{"compound": "BiTeBr", "space_group": "Pnma", "method": "r2SCAN+D3(BJ)", "directionally averaged hole effective mass (harmonic mean) [mₑ]": 1.573}
{"compound": "Ti3Al", "space_group": "P63/mmc", "method": "r2SCAN+rVV10", "mean atomic volume [Å^3/atom]": 16.4, "expt.": "volume = 16.72 Å³/atom (300 K, diffraction)"}